| crystal | symmetry | method | heat of formation [eV/atom] | expt. |
|---|---|---|---|---|
| K6Au2IBr3 | C2 | r2SCAN | -1.41 | - |
| monoclinic scandium indium aluminum nitride (ScInAl$_2$N$_4$) | P2/m, No. 10 | WC | -1.03 | - |
| monoclinic Au$_2$GeS$_3$ | Cc, No. 9 | HSE06 | -0.12 | - |
| 211 MAX phase AlCV$_2$ | - | BEEF-vdW | -0.54 | formation enthalpy -188 kJ/mol (give or take 0.037, at 298 K, from a reaction's equilibrium temperature) |